When the monoclinic IrNiO<sub>4</sub> (001) surface (P2/c) (d<sub>slab</sub> = 10.0 Å) is calculated with HISS, the magnetic moment is 0.17 μB/atom. We ran DFT-PBEsol on the orthorhombic Zr<sub>6</sub>FeCo<sub>5</sub> (010) surface (Cmmm) (d<sub>slab</sub> = 13.3 Å) and found that its magnetic moment is 0.15 μB/atom. We ran DFT (LDA) on tetragonal NbVCrCo (I4/mmm) and found that its magnetic moment is 0.00 μB/atom. We ran DFT-HSE06 on the monoclinic CoPdNi<sub>3</sub> (010) surface (Cm) (d<sub>slab</sub> = 5.1 Å) (remark: doubtful: the cells may be in different spin or electronic states, so their differences needn't come from the stated change) and found that its magnetic moment is 1.02 μB/atom. We ran DFT-PBEsol on a (010) thin film of Ag<sub>2</sub>Cu<sub>2</sub>TeO<sub>6</sub> (ca. 9 Å thick, in the ordered crystal's own setting, outermost Cu sites occupied by Cr) and found that its magnetic moment is 0.27 μB/atom. When the tetragonal Mn<sub>3</sub>Ni (100) surface (I4/mmm) (d<sub>slab</sub> = 8.7 Å) is calculated with DFT (LDA) (remark: doubtful), the magnetic moment is 0.50 μB/atom. We ran DFT (LDA) on the cubic Ti<sub>2</sub>CrIr (110) surface (Fm-3m) (d<sub>slab</sub> = 8.6 Å) and found that its magnetic moment is 0.42 μB/atom. When the rhombohedral AuCoO<sub>2</sub> (11-20) surface (R-3m) (d<sub>slab</sub> = 12.9 Å) is calculated with DFT-PBEsol, the magnetic moment is 0.12 μB/atom. When the trigonal Cu<sub>2</sub>FeAlO<sub>4</sub> (11-20) surface (P-3m1) (d<sub>slab</sub> = 7.0 Å) is calculated with BEEF-vdW (remark: doubtful: the run may have ended in a false, metastable or unconverged electronic or spin state), the magnetic moment is 0.52 μB/atom. When a (001) thin film of EuVO<sub>4</sub> (approximately 11 Å thick, with Se on the outermost O sites) is calculated with DFT-r2SCAN (remark: doubtful: the cell isn't fully relaxed), the magnetic moment is 1.17 μB/atom. When hexagonal Fe<sub>3</sub>GeTe<sub>2</sub> (P6<sub>3</sub>/mmc) is calculated with TM, the magnetic moment is 1.08 μB/atom. In experiments on it, the saturation moment per atom is 0.7391 μB (2 K, vibrating-sample magnetometry). When a (0001) film of Co (about 15 Å thick, with Ni for the outermost Co) is calculated with DFT-PBEsol, the magnetic moment is 1.60 μB/atom. We ran MGGAC on the cubic Nb<sub>2</sub>CrMn (110) surface (Fm-3m) (d<sub>slab</sub> = 6.5 Å) and found that its magnetic moment is 0.74 μB/atom. We ran DFT-HSE06 on the hexagonal TaCrAlC (10-10) surface (P6<sub>3</sub>mc) (d<sub>slab</sub> = 5.1 Å) and found that its magnetic moment is 0.64 μB/atom. We ran DFT-HSE06 on K3CrH6 (Fm-3m) and found that its magnetic moment is 0.30 μB/atom. When a (101) film of Hf3Ru2Pd (about 12 Å thick ({310} on the underlying cubic axes), with Fe for the outermost Ru) is calculated with DFT-r2SCAN, the magnetic moment is 0.21 μB/atom.